Computed values

With GGA-PBEsol, we obtain for Ru3Pt (Pmm2) a N(E) within ~0.2 eV of E_F of 1.069 states/eV per atom and an average Fermi velocity of 3.873 10⁵ m/s.
Calculations on Ga3NPAs (P3m1) with GGA-PBEsol yield a crystallographic density D_x of 5.088 g/cc, an average nearest-neighbour interatomic distance of 2.170 angstrom, an a-axis lattice constant of 3.687 angstrom, a c-axis lattice parameter of 9.121 angstrom and a d_avg (Ga site to first-shell neighbours) of 2.241 angstrom.
Calculations on KCo4BiO7 (No. 36) with PBE+U yield a magnetic moment per atom of 0.0 μB/atom.
With GGA-PBEsol, we obtain for Ta2O5 (tantalum(V) oxide) (No. 65) (uniaxially strained by -0.75% along [010]) a largest Ta–ligand distance in the first coordination shell of 2.180 angstrom and a mean transverse normal strain of 0.212 %.
Calculations on 3C-SiC (F-43m) with r²SCAN yield a m_e* of 0.29 m_0. Measurements on it find an electron mass of 0.31 m_e (zincblende).
With GGA-PBEsol, we obtain for KZrPBr2 (P-6m2) a volume per atom of 31 Å³ per atom.
Calculations on Ga3AlO6 (No. 8) (uniaxially strained by +1% along [010]) with GGA-PBEsol yield a m_e* of 0.27 m_0.
With DFT-LDA, we obtain for a sheet of VS2 (+1.5% uniaxial strain along a shortest lattice vector, other dimensions held) a N(E) within ~0.2 eV of E_F of 0.916 states/eV per atom, a spin polarization around the Fermi energy of -9.30 % and a largest local spin magnetic moment μ_spin of 0.252 μB.
Calculations on VNbS4 (No. 65) with GGA-PBEsol yield a volume per atom of 18 Å³ per atom.
Calculations on yavapaiite-type BaMoP2O8 (uniaxially strained by +2% along [001]) with GGA-PBEsol yield a volume per atom of 14 Å³ per atom. As measured, unstrained BaMoP2O8 (C2/m) has a volume of 14.06 Å³/atom (diffraction).
Calculations on Ga4TeSe3 (P3m1) with DFT-LDA yield a volume per atom of 25 Å³ per atom.
With GGA-PBEsol, we obtain for TiHfSi4 (F222) (on the lattice of TiNbSi4) an average nearest-neighbour interatomic distance of 2.535 angstrom and a mean distance d_avg of the 10 nearest atoms from the Hf site of 2.681 angstrom.